* Be2Zn2TeSe3 in Pm: HSE12 atomic volume 21 Å3/atom
* orthorhombic AlGa<sub>6</sub>AsSb<sub>6</sub> in Imm2, No. 44, uniaxially strained by +0.5% along [100]: HISS+SOC atomic volume 28 Å3/atom
* orthorhombic MoWTaTi in Pmmm, No. 47: EAM (force field) atomic volume 17 Å3/atom
* tetragonal Ni<sub>2</sub>HfSi<sub>2</sub> in I4/mmm, No. 139: revTPSS atomic volume 13 Å3/atom
* trigonal Cd<sub>2</sub>Pb<sub>4</sub>Se<sub>5</sub>Te in P-3m1, No. 164, +1.5% isotropic strain within the (0001) plane: DFT-HSE06 atomic volume 28 Å3/atom
* orthorhombic AuMgRbS<sub>2</sub> in Cmme, No. 67: DFT-r2SCAN atomic volume 26 Å3/atom
* tetragonal CoCsO<sub>2</sub> in P4/nmm, No. 129: LDA+U (remark: not the ground state; doubtful: it relaxed to a cell whose proportions differ from the given one's by over 8%) atomic volume 16 Å3/atom
* In4P3Sb in Pmm2: DFT-PBEsol atomic volume 27 Å3/atom
* tetragonal Ru<sub>3</sub>Nb in I4/mmm, No. 139: optB88-vdW atomic volume 15 Å3/atom
* tetragonal Ag<sub>5</sub>Zn in P4/mmm, No. 123: DFT-PBEsol atomic volume 16 Å3/atom
* NaCdAs in F-43m: MACE-MPA-0 (machine-learned potential) atomic volume 24 Å3/atom [lab value: NaCdAs (Pnma): volume 22.71 Å³/atom (diffraction)]
* tetragonal Zn<sub>4</sub>HfY<sub>3</sub> in P4/mmm, No. 123: DFT-PBEsol atomic volume 21 Å3/atom